Mo2Re2S7Se in P3m1, +1.5% biaxial strain in the (0001) plane by LDA => calculated band-gap energy 0.00 eV
FeNi2 in #139, biaxial ε∥ = +0.8%, (001) plane by SevenNet-0 (machine-learned potential) => average volume per atom 10.8 Å^3/atom
ScGa2AlN4 in Pm by PBEsol => directionally averaged hole effective mass (harmonic mean) 1.380 m_e
fluorite-type CoSi2 in Fm-3m, -2.25% biaxial strain in the (111) plane, other dimensions held by PET-OMAD-S (machine-learned potential) => softest optical mode frequency at q = 0 (negative if unstable) 355.8 cm^-1
rock-salt TiN, at 9 GPa by LDA (remark: without LO-TO splitting) => maximum zone-center phonon frequency (no LO-TO splitting) 583 cm^-1
10H-SiC in #156, uniaxial [0001] strain of +2% by PBEsol => average volume per atom 10.5 Å^3/atom [expt.: unstrained SiC (P3m1): volume = 10.34 Å³/atom (diffraction)]
Ti3Mo2Cu5 in #156 by PET-OMat-S (machine-learned potential) => softest optical mode frequency at q = 0 (negative if unstable) -55.10 cm^-1
Y3TlZnP4 in P-43m, at 2 GPa by PET-OMAD-S (machine-learned potential) => average volume per atom 27.7 Å^3/atom
V2MnRu in #123 by vdW-DF-cx => electronic density of states near the Fermi level (within about 0.2 eV) 0.823 states/eV per atom, avg. Fermi velocity vF 2.975 10⁵ m/s
ZnGa2GeO6 in #187 by MACE-MPA-0 (machine-learned potential) (remark: without LO-TO splitting) => maximum zone-center phonon frequency (no LO-TO splitting) 713 cm^-1
MnCoNi2 in #25, biaxial ε∥ = -3%, (001) plane by PBEsol => longest Ni–neighbour distance in the first coordination sphere 2.492 Å, strain component in the direction normal to (001) 3.231 %
WMoTe4 in P-6m2 by LDA => Hill shear modulus 38.70 GPa, E_VRH 90.65 GPa, c11 147.0 GPa, c12 30.49 GPa, c13 14.29 GPa
NaNbO3 in #160 by PBE => average volume per atom 12.8 Å^3/atom [expt.: NaNbO3 (Pbcm): volume = 11.88 Å³/atom (diffraction)]
Zn2PH in #187, lattice fixed to that of Zn2PF by PBEsol => electronic density of states near the Fermi level (within about 0.2 eV) 0.074 states/eV per atom
ZnGeBr6, nanosheet by PBE => EA 5.54 eV
Li5ClBr4 in I4/mmm by SevenNet-l3i5 (machine-learned potential) => Hill shear modulus 15.82 GPa, E_VRH 39.95 GPa, c11 51.42 GPa, c12 14.13 GPa, c13 19.54 GPa, c33 42.94 GPa
Pt4SeS7, nanosheet, biaxially strained in plane by +2% by r2SCAN => calculated band-gap energy 1.79 eV
SnGe2Si3N8 in #12, uniaxial [100] strain of +1.2% by PBEsol => average volume per atom 9.7 Å^3/atom
CoI2 in #123 by LDA (VWN) (remark: not the ground state) => electronic density of states near the Fermi level (within about 0.2 eV) 1.914 states/eV per atom, avg. Fermi velocity vF 2.282 10⁵ m/s, spin polarization near the Fermi level -80.32 %, maximum spin magnetic moment on a single atom 1.807 Bohr magnetons
HfW2VO8 in #115 by LAK => electronic density of states near the Fermi level (within about 0.4 eV) 0.330 states/eV per atom, spin polarization near the Fermi level 10.31 %, maximum spin magnetic moment on a single atom 1.956 Bohr magnetons
Ru2CoNi2Si10 in R3m by r2SCAN => unit cell dimension a 3.817 Å, lattice parameter c 48.43 Å, crystal density 5.375 g/cm^3, mean distance to the closest neighbouring atom 2.324 Å, minimum distance from Co to its nearest neighbors 2.255 Å, longest Co–neighbour distance in the first coordination sphere 2.345 Å
Ta2NbN3 in P-6m2 by PBEsol (remark: doubtful: it includes the strain energy of another functional's geometry) => enthalpy of formation -1.57 eV per atom
Cd3In2GeO8 in #8, -3% [100] uniaxial strain, lateral dimensions fixed by LDA => directionally averaged hole effective mass (harmonic mean) 3.503 m_e, uniaxial stress (tension positive) -7.755 GPa
Cs2HgI4 in #4 by LDA (remark: doubtful) => directionally averaged hole effective mass (harmonic mean) 0.497 m_e
Na2Te in #194 by r²SCAN+rVV10 => average volume per atom 26.9 Å^3/atom [expt.: Na2Te (Fm-3m): volume = 32.60 Å³/atom (diffraction)]
body-centered cubic Mg by r2SCAN => electronic density of states near the Fermi level (within about 0.2 eV) 0.384 states/eV per atom, structural energy difference relative to the R-3m form 22.74 meV/atom
ZrMo2 Laves phase, uniaxial [110] strain of +0.8% by r2SCAN => electronic density of states near the Fermi level (within about 0.2 eV) 0.513 states/eV per atom, energy difference ΔE with respect to the unstrained lattice 0.619 meV/atom, uniaxial stress (tension positive) 1.394 GPa
CuI2, nanosheet by WC => calculated band-gap energy 0.00 eV
CeOS in #216 by PBE (remark: without LO-TO splitting) => maximum zone-center phonon frequency (no LO-TO splitting) 292 cm^-1
CrFeCoNi in Pmm2 by vdW-DF-cx => electronic density of states near the Fermi level (within about 0.2 eV) 0.953 states/eV per atom, avg. Fermi velocity vF 2.791 10⁵ m/s, spin polarization near the Fermi level -3.26 %, maximum spin magnetic moment on a single atom 2.157 Bohr magnetons
orthorhombic FeSe in #67 by r²SCAN+rVV10 => net magnetization 0.00 Bohr magnetons per atom
TiVO4 in #31 by PBE => average volume per atom 10.4 Å^3/atom